Within r2SCAN, AuAgPd2In (R3m) (on the lattice of AuAgCu2In) is found to have a mean nearest-neighbor separation of 2.712 Å and an average of the 12 shortest interatomic distances from the Pd site of 2.852 Å. BaAu$_2$ (Cmmm) was studied in WC, where its near-Fermi-level density of states (DOS, window half-width ≈ 0.4 eV) equals 0.386 states/eV per atom. FeCo$_3$ (P$\bar{6}$m2) was studied in PBEsol, where its volume equals 11 A^3/atom. monoclinic FeNbO$_4$ (P2/c) (+1% biaxial strain in the (001) plane) was studied in HSE06, where its net magnetic moment μ equals 0.8 Bohr magnetons per atom. Y$_3$Se$_2$ (R$\bar{3}$m) (on the lattice of In3Se2) was studied in PBEsol, where its near-Fermi-level density of states (DOS, window half-width ≈ 0.2 eV) equals 0.920 states/eV per atom. Within LDA, InBr (Cmcm) (-4.5% biaxial strain in the (010) plane) is found to have a volume of 28 A^3/atom. As measured, unstrained InBr (Cmcm) has a volume of 32.67 Å³/atom (diffraction). CaMnAu$_2$ (Fm$\bar{3}$m) was studied in r2SCAN, where its bulk modulus B$_0$ equals 76 GPa. NiGe$_3$S$_2$Te$_2$ (R$\bar{3}$m) was studied in r2SCAN, where its volume equals 20 A^3/atom. Within PBEsol, Cs$_2$HfO$_3$ (Cmce) (remark: without LO-TO splitting) is found to have a highest phonon wavenumber at q = 0 (without LO–TO splitting) of 835 cm-1. Within PET-OMAD-S (machine-learned potential), Ca2ZnWO6 (Fm-3m) is found to have a bulk modulus B$_0$ of 153 GPa. NbZr$_3$Se$_5$Te$_3$ (P3m1) was studied in r2SCAN+D3(BJ), where its volume equals 27 A^3/atom. Within PBEsol+DMFT, Mn$_2$CoZnC (P4/mmm) is found to have a long-time d-shell moment in the paramagnet (maximum over sites) of 1.988 Bohr magnetons and a largest unscreened (instantaneous) d-shell local moment of 2.626 Bohr magnetons. Within LDA, Fe$_2$Au$_3$Ge (P6$_3$/mmc) is found to have a net magnetic moment μ of 1.0 Bohr magnetons per atom. TiNi$_3$Al$_5$ (Imm2) was studied in SevenNet-l3i5 (machine-learned potential), where its enthalpy of formation equals -0.4 eV per atom. Within r2SCAN, ScPt$_5$Sb (P4/mmm) (at 4.5 GPa) is found to have a near-Fermi-level density of states (DOS, window half-width ≈ 0.2 eV) of 0.145 states/eV per atom. Within PBEsol, Tl$_2$NbBr$_6$ (C2/m) is found to have an enthalpy of formation of -1.0 eV per atom.